rock-salt ScN (space group Fm-3m, No. 225) by SevenNet-l3i5 (machine-learned potential) -> bulk modulus 198 GPa; vs observed: bulk modulus = 221 GPa (powder, synchrotron XRD in a diamond anvil cell to 53.9 GPa)
NiMn intermetallic (space group P4/mmm, No. 123), on the lattice of IrMn by DFT-PBE -> bulk modulus 113 GPa
TaMoC2 (space group P-3m1) by PET-OMAD-S (machine-learned potential) -> bulk modulus 320 GPa
Hf3Si3N8 (space group R3, No. 146) by MACE-MPA-0 (machine-learned potential) -> bulk modulus 158 GPa
GeSn3O8 (space group C2/m) by MACE-MPA-0 (machine-learned potential) -> bulk modulus 182 GPa
barium lanthanum aluminum germanide (BaLaAl2Ge2) (space group Pmm2, No. 25) by PET-MAD-S 1.6 (machine-learned potential) -> bulk modulus 57 GPa
MoRu2Al (space group Fm-3m), on the lattice of NbRu2Al by PET-MAD-S 1.6 (machine-learned potential) -> bulk modulus 202 GPa
CdPd2 (space group Fd-3m) by DFT-r2SCAN -> bulk modulus 136 GPa
Ti2N2ClBr (space group Pmm2, No. 25) by DFT (LDA) -> bulk modulus 64 GPa
SiSn (space group P63/mmc) by GFN1-xTB (tight binding) (remark: doubtful: it relaxed to a cell whose proportions differ from the given one's by over 8%) -> bulk modulus 73 GPa
zirconium tungsten titanium oxide (ZrWTi2O8) (space group Pmmm, No. 47) by SevenNet-l3i5 (machine-learned potential) -> bulk modulus 201 GPa
CsCl-type IrGa (space group Pm-3m), on the lattice of IrAl by SevenNet-0 (machine-learned potential) -> bulk modulus 252 GPa